DFT results

r²SCAN gives F7 Sn1 Y1 in P21, No. 4 a refractive index for light polarized at θ = 85° from z and φ = 180° from x of 1.462, a refractive index for polarisation parallel to the b-axis of 1.470 and a refractive index for light polarized at θ = 5° from z and φ = 0° from x of 1.473. r²SCAN predicts that stillwellite-type calcium borophosphate has a no of 1.666 and an index of refraction for c-polarized light of 1.677. r²SCAN gives Bi1 Ga1 O3 in P4mm, No. 99 a no of 2.393 and an index of refraction for c-polarized light of 2.132. r²SCAN gives w-boron arsenide a no of 2.990 and an index of refraction for c-polarized light of 3.092. As measured, BAs (F-43m) has a refractive index of 3.02 (single crystal, at 778 nm, Brewster angle). As measured, BAs (zincblende, F-43m) has a refractive index of 3.04 (at 908 nm). r²SCAN predicts that YAlSe3 in Ama2 has a refractive index for polarisation parallel to the a-axis of 2.378, a refractive index for polarisation parallel to the b-axis of 2.094 and an index of refraction for c-polarized light of 2.378. r²SCAN predicts that Cu3 Se3 Ta1 Te1 in R3m, No. 160 has a no of 2.642 and an index of refraction for c-polarized light of 2.677. r2SCAN and r2SCAN+rVV10 gives Cd4 Se1 Te3 in R3m, No. 160 a no of 2.713 and an index of refraction for c-polarized light of 2.722. r²SCAN gives Ag2 F7 Mg1 Sc1 in Imm2, No. 44 a refractive index for polarisation parallel to the a-axis of 1.587, a refractive index for polarisation parallel to the b-axis of 1.575 and an index of refraction for c-polarized light of 1.570. r2SCAN and r2SCAN+rVV10 gives Al2 As1 Sb1 in P-4m2, No. 115 a no of 3.048 and an index of refraction for c-polarized light of 3.082. r2SCAN and r2SCAN+rVV10 gives Ag1 Al1 Cd2 Te4 in I-42m, No. 121 a no of 2.749 and an index of refraction for c-polarized light of 2.735. r2SCAN and r2SCAN+rVV10 gives Au2 Ba1 S1 Se3 Si1 in P1, No. 1 a refractive index for light polarized at θ = 30° from z and φ = 86° from x of 2.438, a refractive index for light polarized at θ = 60° from z and φ = −84° from x of 2.541 and a refractive index for light polarized at θ = 86° from z and φ = −177° from x of 2.719. r²SCAN gives Au2B2Se3S in C2 a refractive index for light polarized at θ = 53° from z and φ = 0° from x of 3.074, a refractive index for light polarized at θ = 37° from z and φ = 180° from x of 3.279 and a refractive index for polarisation parallel to the b-axis of 3.303. r²SCAN gives Bi4 Ni4 Zr3 in I-42m, No. 121 a no of 4.529 and an index of refraction for c-polarized light of 4.470. r²SCAN gives Bi1 O6 Sb1 Zn2 in R3, No. 146 a no of 2.135 and an index of refraction for c-polarized light of 2.160. r2SCAN and r2SCAN+rVV10 predicts that ZnIn2Te2Se2 in C2 has a refractive index for polarisation parallel to the b-axis of 2.758, a refractive index for light polarized at θ = 1° from z and φ = 180° from x of 2.765 and a refractive index for light polarized at θ = 89° from z and φ = 0° from x of 2.904. r²SCAN gives alpha-quartz-type beryllium fluoride a no of 1.342 and an index of refraction for c-polarized light of 1.344. In experiments on BeF2 (amorphous), the refractive index is 1.275 (at 589 nm) and the refractive index is 1.275 (visible light, printed wavelength doubtful). r²SCAN predicts that Bi3 O12 Sb1 W2 in P1, No. 1 has a refractive index for light polarized at θ = 80° from z and φ = 108° from x of 2.335, a refractive index for light polarized at θ = 82° from z and φ = −160° from x of 2.382 and a refractive index for light polarized at θ = 13° from z and φ = −31° from x of 2.410. r²SCAN predicts that CIPS (CIPS) in Cc, No. 9 has a refractive index for light polarized along z of 2.165, a refractive index for polarisation parallel to the b-axis of 2.699 and a refractive index for polarisation parallel to the a-axis of 2.706. r²SCAN predicts that B6 Ba1 F2 O24 Si3 Y6 in P3m1, No. 156 has a no of 1.799 and an index of refraction for c-polarized light of 1.762. r²SCAN predicts that Mg3HgS4 in Pmn21 has a refractive index for polarisation parallel to the a-axis of 2.131, a refractive index for polarisation parallel to the b-axis of 2.108 and an index of refraction for c-polarized light of 2.137. r²SCAN predicts that B2 Ba1 O7 Sc2 in R32, No. 155 has a no of 1.626 and an index of refraction for c-polarized light of 1.619. r²SCAN gives As1 Ca2 P1 Zn1 in Cmc21, No. 36 a refractive index for polarisation parallel to the a-axis of 3.003, a refractive index for polarisation parallel to the b-axis of 2.951 and an index of refraction for c-polarized light of 2.943. r²SCAN predicts that ZnAlON in Pca21 has a refractive index for polarisation parallel to the a-axis of 2.020, a refractive index for polarisation parallel to the b-axis of 2.020 and an index of refraction for c-polarized light of 2.039. r²SCAN predicts that silver gallium oxide in R3m, No. 160 has a no of 2.337 and an index of refraction for c-polarized light of 2.413.